Compound; Symmetry; Case; Functional; Remark; Result; lab value
triclinic Fe13O15; P-1, no. 2; -; r²SCAN+U; -; calculated band gap E_g 1.5 eV; -
orthorhombic MnMg3Te4; Pmm2, no. 25; -; DFT (r2SCAN); -; compression modulus 38 GPa; -
orthorhombic Lu3SbO7; Cmcm, no. 63; -; DFT (r2SCAN); -; "modulus of rigidity 99 GPa; E 251 GPa"; -
orthorhombic Pt3Ta2Se8; Pbam, no. 55; -; DFT (r2SCAN); -; compression modulus 30 GPa; -
hexagonal Rb2Te2(11-21); P-62m, no. 189; -; r²SCAN+rVV10; -; surface energy σ 0.3 J m⁻²; -
tetragonal SnZn2Se4; I-42m, no. 121; -; DFT (r2SCAN); -; ε_∞ (r2SCAN) 7.13; -
orthorhombic Ga4Zn4La3; Immm, no. 71; -; DFT (r2SCAN); -; heat of formation -0.6 eV atom⁻¹; -
monoclinic manganese bismuth selenide; C2/m, no. 12; -; hybrid DFT (HSE06); -; calculated band gap E_g 1.5 eV; -
monoclinic lutetium oxyfluoride; -; -; hybrid DFT (HSE06); -; maximum directional lattice thermal conductivity κ_lat at T = 300 K (BTE with HSE06 force constants) 8.83 W/m-K; -
rhombohedral tetratin triphosphide; R-3m, no. 166; -; r²SCAN+rVV10; -; "ρ_calc 5.87 g/cm3; energy relative to competing phases 7 meV/atom; cohesion energy 3.55 eV atom⁻¹; electronic DOS g(E_F) 0.23 per eV per atom"; density 5.87 g/cm³ (As3Sn4 type, X-ray diffraction)
rhombohedral Cu3YSe3; R-3, no. 148; -; r²SCAN, of the electrons alone, at long wavelengths; -; "birefringence Δn 0.189; refractive index (RI) 3.136"; -
monoclinic V3Sc2O8(11-2); C2, no. 5; -; DFT (r2SCAN); -; surface energy σ 1.0 J m⁻²; -
hexagonal PdGd2P2; P63/mmc, no. 194; -; DFT (r2SCAN); -; heat of formation -1.5 eV atom⁻¹; -
hexagonal Al5C3N; P63/mmc, no. 194; -; DFT (r2SCAN); -; ε_∞ (r2SCAN) 6.51; -
FeAu4; I4/m; (301) surface; DFT (r2SCAN); -; surface energy σ 1.1 J m⁻²; -
tetragonal Mg12La; I4/mmm, no. 139; -; r²SCAN, from the optical spectrum; -; plasma frequency of the conduction electrons 4.16 eV; -
PtZnGe; Pnma; -; DFT (r2SCAN); -; "ρ_calc 11.62 g/cm3; cohesion energy 4.02 eV atom⁻¹; electronic DOS g(E_F) 0.232 per eV per atom"; -
orthorhombic VMg2N3; Cmc21, no. 36; temperature: 300, mass of: V, mass: 74.9; Boltzmann equation in the hybrid HSE06, with V's mass set to 74.9; -; "relative coherence contribution to the lattice thermal conductivity at 300 K (BTE, HSE06, mass of one element modified) 0.97 %; 4ph share of the total scattering rate of heat-carrying phonons at 300 K (HSE06 phonon BTE, mass substitution on one element) 2.8 %; median mean free path for heat conduction at 300 K from the phonon Boltzmann equation with HSE06 and a modified mass for one element 100.2 nm; a-axis phonon thermal conductivity κ_ph at T = 300 K from HSE06 Boltzmann transport with one element's mass artificially changed 30.05 W/m-K; HSE06 phonon thermal conductivity in the b direction at 300 K from Boltzmann transport theory with one element's mass artificially altered 33.90 W/m-K; c-axis κ_L at 300 K (HSE06, phonon BTE, one element's mass modified) 35.41 W/m-K"; -
tetragonal CuSrTeF; P4/nmm, no. 129; -; the Bethe-Salpeter equation for an X-ray absorption spectrum (on r²SCAN's bands); -; Bethe–Salpeter F 1s photoabsorption cross section at the lowest-energy peak 1.41 Mb; -
tetragonal GaZn2AgS4; I-4, no. 82; -; r²SCAN+rVV10; -; calculated band gap E_g 1.8 eV; -
rhombohedral CrAl3Mg2S8; R-3m, no. 166; -; DFT (r2SCAN); -; compression modulus 88 GPa; -
orthorhombic carbon; Immm, no. 71; -; r²SCAN+rVV10; -; calculated E_g^dir 1.09 eV; C (diamond): smallest direct gap 7.3 eV (E0' transition)
tetragonal SnGa4Sb2Te; I-4, no. 82; -; DFT (r2SCAN); -; volume per atom 29 Å^3/atom; -
monoclinic CrRb2O3; C2/c, no. 15; -; r²SCAN+U; the magnetic order is undecided; "highest magnetic moment on any atom 1.59 μ_B; J_s 0.23 T; energy gain of the FM state over the most stable alternative spin configuration 0.0 meV per magnetic atom"; -
Cs2Te3; Cmc21; -; DFT (r2SCAN); -; volume per atom 47 Å^3/atom; -
trigonal MoSc2O6; P321, no. 150; temperature: 300; hybrid DFT (HSE06); -; BTE-predicted c-direction phonon thermal conductivity κ_ph at 300 K in HSE06 2.54 W/m-K; -
BiInO3; Pna21; -; hybrid DFT (HSE06); -; heat of formation -1.3 eV atom⁻¹; -
orthorhombic AlCu3Ca2Ge4; C222, no. 21; -; DFT (r2SCAN); -; "phonon-limited electrical resistivity at 300 K in the lowest-resistivity direction 11.34 μΩ-cm; maximum-to-minimum directional resistivity ratio 1.38; ρ_ph(77 K) from Ziman's formula with r2SCAN 2.05 μΩ-cm; r2SCAN phonon-limited TCR at 300 K 0.364 % per K; Drude mean free time of electrons at 300 K from the r2SCAN functional 19.0 fs; Drude plasma frequency calculated with r2SCAN 4.47 eV"; -
tetragonal tribarium silicate; I4/mcm, no. 140; -; DFT (r2SCAN); -; volume per atom 17 Å^3/atom; volume 16.62 Å³/atom (diffraction)
MgZn4Te5; I-4m2; -; r²SCAN+rVV10; -; "ρ_calc 5.27 g/cm3; energy relative to competing phases 10 meV/atom; cohesion energy 2.73 eV atom⁻¹"; -
cubic Ti4CN3; Pm-3m, no. 221; -; DFT (r2SCAN); -; "ω_log (r2SCAN) 36.1 meV; clean-limit London penetration depth (r2SCAN) 38 nm; ξ_0 (clean limit) 105 nm; r2SCAN superconducting gap anisotropy on the Fermi surface 51 %; electron–phonon coupling constant times mean square phonon energy in r2SCAN 1178 meV²"; -
defect chalcopyrite CdGa2Se4; I-4; -; DFT (r2SCAN); -; "ρ_calc 5.16 g/cm3; energy relative to competing phases -19 meV/atom; cohesion energy 3.16 eV atom⁻¹"; density 5.32 g/cm³ (defect chalcopyrite)